First-principles data

YLi₄Cl₅ [P6₃/mmc]; hybrid DFT (HSE06); computed least direct gap 1.62 eV
ThCuTlPo3 [Cmcm]; r2SCAN+rVV10; computed least direct gap 1.14 eV
Sillén-type BaBiO2Br [Cmcm]; HSEsol; computed least direct gap 4.25 eV; density 6.81 g/cm³
CsCu2Cl3 [Cmcm]; hybrid DFT (HSE06); computed least direct gap 3.57 eV; density 3.59 g/cm³; energy above competing phases -28 meV/atom; vs measured: CsCu2Cl3 (Cmcm): optical gap 4.33 eV (film, 90 K, optical absorption)
Pb₃F₁₀ [C2/m]; r2SCAN+rVV10; computed least direct gap 2.54 eV
Bi₂Sr₄O [I4/mmm]; hybrid DFT (HSE06); computed least direct gap 1.60 eV
V2WO6 [P42/mnm]; DFT (r2SCAN); computed least direct gap 0.24 eV
ZnCu₂S₂ [P3̄m1]; HSEsol; computed least direct gap 1.69 eV; density 5.78 g/cm³; energy above competing phases 147 meV/atom
Li₂NaSb [Fm3̄m]; hybrid DFT (HSE06); computed least direct gap 2.45 eV; computed band gap with spin-orbit coupling 1.01 eV; density 3.37 g/cm³; energy above competing phases -10 meV/atom
sulvanite-type Cu3TaSe4 [P-43m]; hybrid DFT (HSE06); computed least direct gap 2.98 eV
Zn₂MgP₂ [I4₁/acd]; HSEsol; computed least direct gap 1.79 eV; density 3.78 g/cm³; energy above competing phases 45 meV/atom
PbCs₂F₆ [P3̄m1]; hybrid DFT (HSE06); computed least direct gap 5.94 eV; density 5.20 g/cm³
MgLiKTe₂ [P3m1]; DFT (r2SCAN); computed least direct gap 2.43 eV
CuNaSe [P6₃/mmc]; HSE06+D3; computed least direct gap 1.44 eV; density 5.04 g/cm³; energy above competing phases 16 meV/atom
CuNaO₂ [C2/m]; hybrid DFT (HSE06); computed least direct gap 2.98 eV; density 4.25 g/cm³; energy above competing phases 5 meV/atom
TaRbF₆ [P6₃/mmc]; DFT (r2SCAN); computed least direct gap 7.23 eV
MgCaS₂ [P6₃mc]; r2SCANh; computed least direct gap 4.02 eV; density 2.27 g/cm³
Pd3BrCl5 [Cm]; hybrid DFT (HSE06); computed least direct gap 2.31 eV
SrNaP [P6̄2m]; HSEsol; computed least direct gap 2.00 eV; density 3.18 g/cm³; energy above competing phases -75 meV/atom
TlScF4 [P4/mbm]; hybrid DFT (HSE06); computed least direct gap 5.59 eV
Fe₄Rb₁₃O₁₇ [P1]; hybrid DFT (HSE06); computed least direct gap 1.80 eV; density 3.77 g/cm³
SnCu₂Cl₆ [R3̄]; hybrid DFT (HSE06); computed least direct gap 2.31 eV; density 3.09 g/cm³; energy above competing phases 12 meV/atom
Al₂CaO₄ [P2₁/m]; hybrid DFT (HSE06); computed least direct gap 6.89 eV
AgGaSiSe4 [Pc]; hybrid DFT (HSE06); computed least direct gap 2.77 eV
PtY₂BaO₅ [P4/mbm]; hybrid DFT (HSE06); computed least direct gap 4.09 eV
SnNa₂Se₃ [P2₁/c]; r2SCAN+rVV10; computed least direct gap 1.80 eV
CrKO₂ [R3̄m]; r2SCAN+U; computed least direct gap 3.39 eV
LiVMoO6 [Cm]; hybrid DFT (HSE06); computed least direct gap 4.21 eV
K₂VC₂N₅ [Cmm2]; hybrid DFT (HSE06); computed least direct gap 2.38 eV
CrMgRb₂Cl₆ [I4/mmm]; r2SCAN+U+rVV10; computed least direct gap 1.26 eV
SrCaPb [P-62m]; hybrid DFT (HSE06); computed least direct gap 0.14 eV
orthorhombic MnDyO₃; r2SCAN+U (remark: 4f levels left out); computed least direct gap 0.53 eV